A sheet of rhombohedral molybdenum disulfide (3 monolayers) was studied in PBE+D3(BJ) (remark: doubtful), where its conduction band minimum below the vacuum level equals 4.35 eV. In experiments on MoS2 (P63/mmc), the electron affinity is 4 eV.
The (0001) face of hexagonal sodium bismuthide (P63/mmc, hexagonal) (5.6 Å thick) was studied in DFT (LDA) (remark: doubtful: it includes the strain energy of another functional's geometry), where its surface formation energy equals 0.40 J/m².
Within DFT-PBE, the (010) face of Pb2Si (Imm2, orthorhombic) (6.9 Å thick) (remark: doubtful: the cells may differ in a second way, such as a distortion that only some of them made, so their differences needn't come from the stated change) is found to have a surface formation energy of 0.12 J/m².
Within r²SCAN+rVV10, a sheet of HfZrS4 (C2/m) (3 layers) is found to have an ionisation energy of 6.67 eV.
Within DFT-PBEsol, the (11-20) face of Al2NP (R3m, rhombohedral) (6.9 Å thick) is found to have a surface formation energy of 0.58 J/m².
A sheet of MoTeSe was studied in DFT-PBEsol (remark: doubtful), where its ionisation energy equals 5.17 eV.
Within DFT (LDA), CuAu-type In0.5Ga0.5P (remark: doubtful: it includes the strain energy of another functional's geometry) is found to have a GaP–InP mixing energy (F-43m endmembers as reference) of 24.42 meV atom⁻¹.
Within DFT-PBE, CrAu4 (I4/m) is found to have an electronic DOS in a window of about ±0.2 eV centered on the Fermi energy of 0.493 states/eV per atom, a spin polarization near the Fermi level of 28.01 % and a highest spin magnetic moment among all atomic sites of 3.595 Bohr magnetons. As measured, it has an ordered moment of 3.2 μB (Au4X structure, for Cr, literature magnetic measurement).
V substituting for Ti in TiSiO4 (Cmmm) (1 in 4) was studied in DFT-PBE, where its ΔE_sub equals 1.94 eV.
Within LDA+U, FeGa2F9 (P-3m1, trigonal) is found to have a highest spin magnetic moment among all atomic sites of 4.261 Bohr magnetons.
A sheet of ScGe2SbSe5 (P3m1, trigonal) (number of layers: 1) was studied in rev-vdW-DF2 (remark: doubtful), where its conduction band minimum below the vacuum level equals 5.57 eV.
H_i[0] in B20 chromium monosilicide (supercell size: 32 atoms) was studied in revTPSS, where its electronic DOS in a window of about ±0.4 eV centered on the Fermi energy equals 0.872 states/eV per atom, its spin polarization near the Fermi level equals 15.15 %, its net spin magnetization integrated over the cell equals 9.227 Bohr magnetons and its highest spin magnetic moment among all atomic sites equals 0.852 Bohr magnetons.
Within DFT (LDA), a neutral N interstitial in HfSi5N8 (I-4) (28-atom cell) is found to have a net spin magnetization integrated over the cell of 1 Bohr magnetons and a highest spin magnetic moment among all atomic sites of 0.140 Bohr magnetons.
V_Al[0] (next to 6 Al, 2 Ru, 1 Ta and 3 Ti) in Ti2TaRuAl8 (Amm2, orthorhombic) (supercell size: 36 atoms) was studied in DFT-PBE, where its mean outward relaxation of the nearest neighbours around the defect equals -0.027 Å and its max. displacement of host atoms equals 0.278 Å.
A sheet of VPt2Se6 (C2/m, monoclinic) (2 monolayers) was studied in PBE+D3(BJ) (remark: doubtful: the cells may differ in a second way, such as a distortion that only some of them made, so their differences needn't come from the stated change), where its avg. NN distance r_NN equals 2.476 Å, its thickness excluding van der Waals radii equals 8.720 Å and its average spacing between adjacent layers equals 5.391 Å.
A sheet of MoReS4 (Cm, monoclinic) (2 monolayers) was studied in DFT-PBE, where its electronic DOS in a window of about ±0.2 eV centered on the Fermi energy equals 0.461 states/eV per atom.
Within DFT-PBEsol, Mg_i[0] in MgSc (R-3m, rhombohedral) (supercell size: 32 atoms) is found to have an electronic DOS in a window of about ±0.4 eV centered on the Fermi energy of 1.010 states/eV per atom.
V_Co[0] in HfMoCo4 (F-43m, cubic) (pure-element reservoirs, 24-atom supercell) was studied in DFT-PBEsol, where its defect formation energy equals 1.97 eV.
ordered Hf0.5Zr0.5N (P-6m2, hexagonal) was studied in DFT-PBE, where its electronic DOS in a window of about ±0.4 eV centered on the Fermi energy equals 0.241 states/eV per atom.
Within DFT (LDA), a neutral Li interstitial in NbSi3C4 (P3m1) (32-atom cell) is found to have an electronic DOS in a window of about ±0.4 eV centered on the Fermi energy of 0.325 states/eV per atom.
The (11-20) face of hexagonal titanium diboride (7.5 Å thick) was studied in DFT (LDA), where its electronic DOS in a window of about ±0.2 eV centered on the Fermi energy equals 0.452 states/eV per atom.
V_Al[0] in aluminum antimonide (supercell size: 32 atoms) was studied in DFT-PBEsol (remark: doubtful: the moment doesn't fit the electron count, so bands are partly filled on this k-mesh), where its net spin magnetization integrated over the cell equals 1.597 Bohr magnetons and its highest spin magnetic moment among all atomic sites equals 0.097 Bohr magnetons.
Within DFT-PBE, Cl_O in sinoite (disilicon dinitride oxide) (1 of 6 replaced) is found to have a net spin magnetization integrated over the cell of 1 Bohr magnetons and a highest spin magnetic moment among all atomic sites of 0.161 Bohr magnetons.
Within PW91, the (100) face of AlB2N3 (I-4m2, tetragonal) (8.1 Å thick) is found to have a conduction band minimum below the vacuum level of 3.96 eV.